{"formula": "Ti2Pt2S3Se5", "sg": "Pm", "case": "neutral S vacancy (site 1 of 3), 24-atom cell", "xc": "r2SCAN+D3(BJ)", "D(E) averaged from about 0.4 eV below to about 0.4 eV above EF [states/eV per atom]": 0.349}
{"formula": "PtS2", "sg": "No. 61", "case": "sheet, 3 layers", "xc": "hybrid DFT (HSE06)", "theoretical band gap Eg [eV]": 2.34, "lab value": "PtS2 (1T layered, P-3m1): band gap 1.03 eV (few layers, film, 3.8 nm, 77 K, STS)"}
{"formula": "Ca4Ag2InGa", "sg": "No. 166", "case": "Hg at the Ga position, 1 in 4", "xc": "SevenNet-l3i5 (machine-learned potential)", "energy of substitution [eV]": -0.27}
{"formula": "YSc2PtGa3Ge2", "sg": "No. 38", "case": "neutral Ge vacancy, 36-atom cell, from the pure elements", "xc": "TM", "remark": "doubtful: it includes the strain energy of another functional's geometry", "E_f [eV]": 1.69}
{"formula": "Pb3SeTe2", "sg": "No. 59", "case": "(010) slab, 12.7 Å film", "xc": "SG4", "ionization energy [eV]": 4.45}
{"formula": "MnCo4Ga5", "sg": "P4/mmm", "xc": "MACE-MPA-0 (machine-learned potential)", "bulk modulus B0 [GPa]": 145}
{"formula": "B2 PdIn", "case": "Sb at the Pd position, 1 in 16", "xc": "r2SCAN+SOC", "energy of substitution [eV]": 2.99}
{"formula": "BaSb2Al2O7", "sg": "No. 155", "case": "Ga at the Al position, 1 in 8", "xc": "HSE03", "theoretical largest spacing between adjacent energy levels near the Fermi level [eV]": 4.204, "theoretical HOMO-LUMO energy gap ΔEHL [eV]": 4.204}
{"formula": "Sc2Ni6Ge", "sg": "C2/m", "xc": "DFT (r2SCAN)", "average volume per atom [Å^3/atom]": 13.2}
{"formula": "CdHg2ZnTe4", "sg": "No. 111", "case": "neutral antisite Hg on the Cd sublattice, 32-atom cell, from the pure elements", "xc": "DFT (r2SCAN)", "E_f [eV]": 0.73}
{"formula": "VPd", "sg": "No. 123", "xc": "DFT-PBEsol", "bulk modulus B0 [GPa]": 222}
{"formula": "HfZrTi2Se8", "case": "S at the Se position (next to 2 Ti and 1 Zr) in a sheet, 1 in 32", "xc": "DFT (r2SCAN)", "energy of substitution [eV]": -0.34}
{"formula": "MoBiF6", "sg": "No. 148", "xc": "hybrid DFT (HSE06)", "remark": "doubtful: it relaxed to a cell whose proportions differ from the given one's by over 8%", "theoretical largest spacing between adjacent energy levels near the Fermi level [eV]": 3.611, "theoretical HOMO-LUMO energy gap ΔEHL [eV]": 3.611, "largest local spin magnetic moment μ_spin [Bohr magnetons]": 2.016}
{"formula": "GdTl9Te6", "sg": "I4/m", "case": "Zn substituting for Tl (9-fold site), 1 in 18", "xc": "DFT-PBEsol", "unit cell dimension a [Å]": 8.774, "cell parameter along the c axis [Å]": 12.99, "mean distance between the dopant and its 9 nearest neighbours [Å]": 3.283, "change in average atomic volume [%]": -0.461}
{"formula": "FrSrF3", "sg": "No. 221", "case": "neutral interstitial Kr atom, 35-atom cell, from the pure elements", "xc": "PET-MAD-S 1.6 (machine-learned potential)", "E_f [eV]": 2.29}
{"formula": "Y5RuCu4", "sg": "No. 123", "xc": "PET-OMAD-S (machine-learned potential)", "lowest optical-branch frequency at the BZ center (negative for an imaginary mode) [cm-1]": 43.58}
{"formula": "HfTi3Cr2Ir2", "sg": "No. 107", "xc": "DFT (r2SCAN)", "average volume per atom [Å^3/atom]": 14.8}
{"formula": "TiRhCuAl", "sg": "No. 216", "case": "neutral antisite Al on the Ti sublattice, 32-atom cell", "xc": "DFT-PBEsol", "D(E) averaged from about 0.4 eV below to about 0.4 eV above EF [states/eV per atom]": 0.637}
{"formula": "Al2AsSb", "sg": "No. 166", "xc": "r2SCAN+SOC", "D(E) averaged from about 0.4 eV below to about 0.4 eV above EF [states/eV per atom]": 0.329}
{"formula": "MgTe", "sg": "No. 166", "case": "Bi at the Mg position, 1 in 14", "xc": "DFT (LDA)", "remark": "doubtful: the moment doesn't fit the electron count, so bands are partly filled on this k-mesh", "net spin magnetic moment per cell [Bohr magnetons]": 0.869, "largest local spin magnetic moment μ_spin [Bohr magnetons]": 0.197}
{"formula": "SiBi3S6", "sg": "No. 36", "case": "Sb at the Si position, 1 in 4", "xc": "MS-B86bl", "energy of substitution [eV]": 0.54}
{"formula": "CeIrSb", "sg": "Pnma", "xc": "DFT (r2SCAN)", "formation energy [eV per atom]": -0.97}
{"formula": "Zr2TiZn3", "sg": "No. 123", "case": "(101) slab, 9.2 Å film", "xc": "PET-MAD-S 1.6 (machine-learned potential)", "surface energy [J/m2]": 2.07}
{"formula": "Sr5N2Se2", "sg": "No. 12", "xc": "DFT (r2SCAN)", "bulk modulus B0 [GPa]": 48}
{"formula": "eta-AuSn4", "sg": "No. 68", "case": "(010) slab, 17.6 Å film", "xc": "r2SCAN+D3(BJ)+SOC", "remark": "doubtful", "D(E) averaged from about 0.2 eV below to about 0.2 eV above EF [states/eV per atom]": 0.461}
{"formula": "NaSr2TlCl6", "sg": "No. 146", "case": "Ag at the Sr position (site 2 of 2), 1 in 8", "xc": "DFT (r2SCAN)", "net spin magnetic moment per cell [Bohr magnetons]": 1, "largest local spin magnetic moment μ_spin [Bohr magnetons]": 0.329}
{"formula": "Bi2PoSe2", "sg": "No. 160", "case": "sheet, 1 layer", "xc": "r2SCAN+D3(BJ)", "directionally averaged hole effective mass (harmonic mean) [m_e]": 0.438}
{"formula": "Bi3InSb2Te9", "sg": "No. 8", "case": "sheet, 2 layers", "xc": "HSEsol+SOC", "theoretical lowest direct bandgap [eV]": 0.423}
{"formula": "MgZn2P2", "sg": "No. 164", "case": "(11-20) slab, 7.8 Å film", "xc": "DFT-PBEsol", "electron affinity (EA) [eV]": 3.74}
{"formula": "MnFeAs", "sg": "No. 189", "case": "(10-10) slab, 21.4 Å film", "xc": "r2SCAN+rVV10", "net magnetization [μB per atom]": 1.70}
{"formula": "MgPb2Se3", "sg": "No. 164", "case": "I at the Se position (next to 6 Pb), 1 in 12", "xc": "BLYP+SOC", "remark": "doubtful: it includes the strain energy of another functional's geometry", "energy of substitution [eV]": 0.91}
{"formula": "Zr2Rh2Au", "sg": "No. 127", "case": "(100) slab, 11.0 Å film", "xc": "hybrid DFT (HSE06)", "remark": "doubtful: the cells may differ in a second way, such as a distortion that only some of them made, so their differences needn't come from the stated change", "E_vac − EF [eV]": 3.57}